Simulation summary

| compound | symmetry | method | volume per atom [Å^3/atom] | lab value |
|---|---|---|---|---|
| Te | C2/m | DFT-PBEsol | 31 | Te (P3221): volume 33.77 Å³/atom (diffraction) |